Calculated properties

r2SCAN+U gives cubic Ca2TiO4 (space group No. 227) a maximum phonon frequency ω_max at the Gamma point (no NAC) of 739 cm-1, an IR intensity ratio I_max/ΣI of 61 %, a band strength A of the most intense infrared absorption of 3975 km/mol per formula unit, a summed intensity of all IR-active modes per unit volume of 68.86 km/mol per Å³ and a position of the strongest IR band of 582 cm-1.
r2SCAN gives NdBO3 (space group Pnma) a maximum phonon frequency ω_max at the Gamma point (no NAC) of 1405 cm-1, a frequency of the highest-intensity Raman-active mode above 50 cm⁻¹ of 190 cm-1, a scattering efficiency S of the strongest band at Raman shifts above 50 cm⁻¹ of 40.7 10⁻⁹ per cm and steradian, an integrated intensity of the strongest Raman mode normalized to the total spectral area of 15 % and a combined scattering efficiency of all Raman peaks above 50 cm⁻¹ (longitudinal optical phonons omitted) of 279.3 10⁻⁹ per cm and steradian.
r2SCAN+U predicts that trigonal Cu2GaAlO4 (space group No. 164) has a maximum phonon frequency ω_max at the Gamma point (no NAC) of 793 cm-1, an IR intensity ratio I_max/ΣI of 40 %, a band strength A of the most intense infrared absorption of 1861 km/mol per formula unit, a summed intensity of all IR-active modes per unit volume of 56.05 km/mol per Å³ and a position of the strongest IR band of 467 cm-1.
r2SCAN predicts that orthorhombic TiCoB4 (space group No. 55) has a maximum phonon frequency ω_max at the Gamma point (no NAC) of 1075 cm-1, a min. optical phonon freq. of 116 cm-1 and an RMS phonon frequency of 567 cm-1.
PBEsol+U gives orthorhombic CsYMnS3 (space group No. 63) a maximum phonon frequency ω_max at the Gamma point (no NAC) of 331 cm-1, a position of the strongest IR band of 188 cm-1, an IR intensity ratio I_max/ΣI of 34 %, a band strength A of the most intense infrared absorption of 666 km/mol per formula unit and a summed intensity of all IR-active modes per unit volume of 12.09 km/mol per Å³.
r2SCAN+rVV10 gives CsYZnSe3 (space group Cmcm) a maximum phonon frequency ω_max at the Gamma point (no NAC) of 239 cm-1, a position of the strongest IR band of 147 cm-1, an IR intensity ratio I_max/ΣI of 39 %, a band strength A of the most intense infrared absorption of 456 km/mol per formula unit and a summed intensity of all IR-active modes per unit volume of 6.53 km/mol per Å³.
In the lab, BaMoO4 (I41/a) shows a highest zone-centre phonon of 892 cm⁻¹ (spontaneous Raman). r2SCAN gives scheelite-type BaMoO4 (space group No. 88) a maximum phonon frequency ω_max at the Gamma point (no NAC) of 908 cm-1, a wavenumber of the most intense Raman band in the 700–1400 cm⁻¹ region of 908 cm-1, a Raman efficiency of the most intense line between 700 and 1400 cm⁻¹ of 246.2 10⁻⁹ per cm and steradian, a Raman area ratio A_peak/A_total (strongest peak within 700–1400 cm⁻¹ over full spectrum) of 32 % and a total Raman scattering efficiency in the 700–1400 cm⁻¹ range (excluding LO modes) of 344.5 10⁻⁹ per cm and steradian.
r2SCAN gives orthorhombic Sr3Ni6Sb4As2 (space group No. 71) a maximum phonon frequency ω_max at the Gamma point (no NAC) of 275 cm-1, a min. optical phonon freq. of 20 cm-1 and a frequency of Sr vibrating in phase with its periodic images of 114 cm-1.
r2SCAN gives rhombohedral Sc5Ta2B12 (space group No. 166) a maximum phonon frequency ω_max at the Gamma point (no NAC) of 847 cm-1, a min. optical phonon freq. of 56 cm-1 and an RMS phonon frequency of 501 cm-1.
r2SCAN gives Hf3SiO8 (space group P-43m) a maximum phonon frequency ω_max at the Gamma point (no NAC) of 829 cm-1, a wavenumber of the most intense Raman band in the 120–400 cm⁻¹ region of 340 cm-1, a Raman efficiency of the most intense line between 120 and 400 cm⁻¹ of 92.4 10⁻⁹ per cm and steradian, a Raman area ratio A_peak/A_total (strongest peak within 120–400 cm⁻¹ over full spectrum) of 33 % and a total Raman scattering efficiency in the 120–400 cm⁻¹ range (excluding LO modes) of 108.8 10⁻⁹ per cm and steradian.
r2SCAN predicts that SmTaO4 (space group C2/c) has a maximum phonon frequency ω_max at the Gamma point (no NAC) of 818 cm-1, a wavenumber of the most intense Raman band in the 120–400 cm⁻¹ region of 345 cm-1, a Raman efficiency of the most intense line between 120 and 400 cm⁻¹ of 166.1 10⁻⁹ per cm and steradian, a Raman area ratio A_peak/A_total (strongest peak within 120–400 cm⁻¹ over full spectrum) of 19 % and a total Raman scattering efficiency in the 120–400 cm⁻¹ range (excluding LO modes) of 405.3 10⁻⁹ per cm and steradian.
r2SCAN predicts that NaMgPd3Hg4 (space group P6/mmm) has a maximum phonon frequency ω_max at the Gamma point (no NAC) of 228 cm-1, a min. optical phonon freq. of 39 cm-1 and a frequency of Na vibrating in phase with its periodic images of 85 cm-1.